crystal; symmetry; system; functional; result; experiment
Ge3S5Te; P31m; -; r2SCAN+rVV10; wavenumber of the lowest-lying optical phonon at the Brillouin zone centre (negative if imaginary) 90.44 1/cm; -
ScAlN2; P4/mmm; +0.8% biaxial strain in the (001) plane; PET-MAD-S 1.6 (machine-learned potential); wavenumber of the lowest-lying optical phonon at the Brillouin zone centre (negative if imaginary) 151.6 1/cm; -
Ag2RbFrTe2; P-3m1; -; r2SCAN; wavenumber of the lowest-lying optical phonon at the Brillouin zone centre (negative if imaginary) 35.23 1/cm; -
ZrSnPtS6; P3m1; -; r2SCAN+D3(BJ); wavenumber of the lowest-lying optical phonon at the Brillouin zone centre (negative if imaginary) 24.59 1/cm; -
Hg2Mg3Te5; R3m; at 2 GPa; PET-MAD-S 1.6 (machine-learned potential); wavenumber of the lowest-lying optical phonon at the Brillouin zone centre (negative if imaginary) 16.07 1/cm; -
Fe2SrPAs; I4mm; -; PBEsol; wavenumber of the lowest-lying optical phonon at the Brillouin zone centre (negative if imaginary) 124.1 1/cm; -
AlBrI2; P-1; -; BEEF-vdW; wavenumber of the lowest-lying optical phonon at the Brillouin zone centre (negative if imaginary) 18.37 1/cm; -
MoV5; P-3m1; (0001) biaxial strain, ε∥ = +2.4%, ε⊥ = 0; PBEsol; wavenumber of the lowest-lying optical phonon at the Brillouin zone centre (negative if imaginary) 169.8 1/cm; -
CuHg2InSe4; I-42m; on the lattice of CuHg2GaSe4; PET-OMat-S (machine-learned potential); wavenumber of the lowest-lying optical phonon at the Brillouin zone centre (negative if imaginary) 25.64 1/cm; -
GaSF; R3m; -; BLYP+D3(BJ); wavenumber of the lowest-lying optical phonon at the Brillouin zone centre (negative if imaginary) 105.8 1/cm; -
Li4RaSb2; R-3m; +1% biaxial strain in the (0001) plane, other dimensions held; PET-MAD-S 1.6 (machine-learned potential); wavenumber of the lowest-lying optical phonon at the Brillouin zone centre (negative if imaginary) 43.37 1/cm; -
Sc2CuO; R3m; +1.5% biaxial strain parallel to (0001); HSE06; wavenumber of the lowest-lying optical phonon at the Brillouin zone centre (negative if imaginary) 143.6 1/cm; -
La2PdCuGe2; P-6m2; +2.4% uniaxial strain along [1-100]; HSE06; wavenumber of the lowest-lying optical phonon at the Brillouin zone centre (negative if imaginary) 25.00 1/cm; -
PtFe7; Im-3m; -; EAM (force field); wavenumber of the lowest-lying optical phonon at the Brillouin zone centre (negative if imaginary) 102.6 1/cm; -
Ti4SiSn; C2/m; -; PBEsol; "wavenumber of the lowest-lying optical phonon at the Brillouin zone centre (negative if imaginary) 139.5 1/cm; dimensionless electron–phonon coupling λel-ph 0.349; electron mean free path at room temperature 3.845 nm"; -
Zn2BeTe3; P3m1; -; HSEsol; wavenumber of the lowest-lying optical phonon at the Brillouin zone centre (negative if imaginary) 41.62 1/cm; -
germania; Ima2; uniaxial [100] strain of +1%; r2SCAN; "wavenumber of the lowest-lying optical phonon at the Brillouin zone centre (negative if imaginary) 79.37 1/cm; mean clamped-ion dielectric constant 2.311; isotropically averaged refractive index n(λ → ∞) 1.520"; "unstrained GeO2 (P42/mnm): electronic permittivity 4.4 (along c); unstrained GeO2 (hexagonal, P3121): refractive index 1.71"
Cs3TeO4F; P-43m; -; PBEsol+D4; wavenumber of the lowest-lying optical phonon at the Brillouin zone centre (negative if imaginary) 27.37 1/cm; -
Al3GaP2Sb2; P-4m2; -; PET-OMat-S (machine-learned potential); wavenumber of the lowest-lying optical phonon at the Brillouin zone centre (negative if imaginary) 55.22 1/cm; -
GaGeP; P3m1; shear strain of +3% between the [0001] and [11-20] directions; r2SCAN; wavenumber of the lowest-lying optical phonon at the Brillouin zone centre (negative if imaginary) 65.84 1/cm; -
hcp Ag; P63/mmc; +2% biaxial strain in the (11-20) plane; LDA; wavenumber of the lowest-lying optical phonon at the Brillouin zone centre (negative if imaginary) 59.95 1/cm; -
ZnK2GeCl6; R3; -1.5% biaxial strain parallel to (10-10); PET-OMAD-S (machine-learned potential); wavenumber of the lowest-lying optical phonon at the Brillouin zone centre (negative if imaginary) 39.36 1/cm; -
CoNb2; I4/mcm; -1.5% biaxial strain parallel to (110); r2SCAN; wavenumber of the lowest-lying optical phonon at the Brillouin zone centre (negative if imaginary) 127.8 1/cm; -
PtRu3; Pm-3m; -; r2SCAN; wavenumber of the lowest-lying optical phonon at the Brillouin zone centre (negative if imaginary) 128.0 1/cm; -
Ni5Cr; P4/mmm; -; MEAM (force field); wavenumber of the lowest-lying optical phonon at the Brillouin zone centre (negative if imaginary) 106.4 1/cm; -
MoBa3O6; R-3; -; PET-OMat-S (machine-learned potential); wavenumber of the lowest-lying optical phonon at the Brillouin zone centre (negative if imaginary) 68.35 1/cm; -
AuScMg2; F-43m; -; PBEsol; "wavenumber of the lowest-lying optical phonon at the Brillouin zone centre (negative if imaginary) 112.2 1/cm; dimensionless electron–phonon coupling λel-ph 0.218; electron mean free path at room temperature 9.024 nm"; -
Zn2Hg2CdSe5; I-4m2; -; MACE-MPA-0 (machine-learned potential); wavenumber of the lowest-lying optical phonon at the Brillouin zone centre (negative if imaginary) 22.09 1/cm; -
HfCoNiSi3; R3m; +0.5% biaxial strain in the (0001) plane; PBEsol; wavenumber of the lowest-lying optical phonon at the Brillouin zone centre (negative if imaginary) 109.4 1/cm; -
NbScSe4; C2/m; -; MACE-MPA-0 (machine-learned potential); wavenumber of the lowest-lying optical phonon at the Brillouin zone centre (negative if imaginary) -27.09 1/cm; -
Ba2SiO4; Fddd; -; PBEsol; wavenumber of the lowest-lying optical phonon at the Brillouin zone centre (negative if imaginary) 35.40 1/cm; -
NbNiAs; P-62m; -; PBEsol; "wavenumber of the lowest-lying optical phonon at the Brillouin zone centre (negative if imaginary) 119.9 1/cm; ρph(300 K) in the ab plane 68.38 micro-ohm cm; phonon contribution to the c-axis resistivity at room temperature 38.67 micro-ohm cm; dimensionless electron–phonon coupling λel-ph 0.437; electron mean free path at room temperature 3.492 nm"; -